First-principles data

Formula & Space group & System & experiment & Functional & Remark & Result \\
\hline
YTlGeI$_{6}$ & P312, no. 149 & - & - & HSE & - & formation energy -1.08 eV per atom \\
MgFe$_{2}$O$_{3}$ & C2/m, no. 12 & - & - & N12 & not the ground state & volume 9.2 Å³ per atom \\
Pt$_{2}$Cu$_{2}$AsPS$_{4}$ & Cm, no. 8 & - & - & vdW-DF3-opt1 & - & volume 16.9 Å³ per atom \\
Ta$_{2}$Co & I4/mcm, no. 140 & -3% biaxial strain in the (001) plane, other dimensions held & - & PET-OMAD-S (machine-learned potential) & without LO-TO splitting & highest zone-center phonon frequency 311 cm⁻¹ \\
Ag2BeSe4Ti & I-4, #82 & under 3 GPa pressure & - & PBEsol+DMFT & - & calculated band gap 1.06 eV \\
Hf$_{2}$Ge & I4/mcm, no. 140 & +1% uniaxial strain along [110], other dimensions held & - & PET-MAD-S 1.6 (machine-learned potential) & - & energy relative to the unstrained cell 1.252 meV/atom; uniaxial stress, positive in tension 2.145 GPa \\
RbK2I3 & P-3m1, #164 & - & - & vdW-DF & - & bulk modulus 13 GPa \\
HfZrGe2O8 & I-4m2 & - & - & optB88-vdW & - & calculated smallest direct gap 4.361 eV \\
fluorite-type cobalt disilicide & - & +1% biaxial strain in the (001) plane & unstrained CoSi2 (Fm-3m): volume = 12.87 Å³/atom (diffraction) & PET-OMAD-S (machine-learned potential) & - & volume 12.6 Å³ per atom \\
MgRh$_{2}$NiC & P4/mmm, no. 123 & - & - & HSE & without LO-TO splitting & highest zone-center phonon frequency 482 cm⁻¹ \\
Ca$_{2}$LaNbO$_{6}$ & R3, no. 146 & at 16 GPa & - & r²SCAN & - & lattice constant a 5.651 Å; lattice constant c 13.94 Å; density 5.273 g/cm³; mean distance to the nearest neighbour 2.049 Å; shortest distance from O to its first shell of neighbours 1.930 Å; longest distance from O to its first shell of neighbours 2.305 Å \\
MoRhCu$_{2}$ & P4/mmm, no. 123 & on the lattice of TiRhCu2 & - & DFT-LDA & - & calculated band gap 0.00 eV \\
PdGeS$_{2}$Se & C2/m, no. 12 & - & - & rVV10 & - & bulk modulus 30 GPa \\
FrKBr2 & R-3m & on the lattice of FrKI2 & - & vdW-DF2 & - & lowest optical phonon at the zone centre (negative if imaginary) 36.08 cm⁻¹ \\
Mg$_{2}$Nb$_{2}$S$_{7}$ & C2/m, no. 12 & - & - & HSE & - & calculated band gap 1.37 eV \\
CrTiSiC$_{3}$ & P3m1, no. 156 & - & - & MACE-MPA-0 (machine-learned potential) & - & volume 11.2 Å³ per atom \\
Cs$_{4}$RbAgO$_{2}$Te & P4/mmm, no. 123 & - & - & GAM & - & formation energy -0.81 eV per atom \\
elemental tin & I4/mmm, no. 139 & - & Sn (α, Fd-3m): band gap = 0.0 eV (0 K) & MS1 & - & calculated band gap 0.00 eV \\
La$_{2}$PdIrGa$_{4}$ & Amm2, no. 38 & - & - & r²SCAN & without LO-TO splitting & highest zone-center phonon frequency 214 cm⁻¹ \\
CdZn2Se3 & Imm2 & - & - & HLE16 & - & calculated smallest direct gap 2.221 eV \\
niobia & C2/m, no. 12 & - & volume = 14.64 Å³/atom (diffraction) & r²SCAN & - & volume 17.4 Å³ per atom \\
Ga$_{2}$Al$_{4}$N$_{3}$P$_{3}$ & Cm, no. 8 & - & - & PET-MAD-S 1.6 (machine-learned potential) & - & bulk modulus 125 GPa \\
CuSiAsS & R3m, no. 160 & - & - & r²SCAN & without LO-TO splitting & highest zone-center phonon frequency 561 cm⁻¹ \\
CrGeS2 & R-3m & - & - & GGA-PBEsol & not the ground state & lowest optical phonon at the zone centre (negative if imaginary) 32.05 cm⁻¹ \\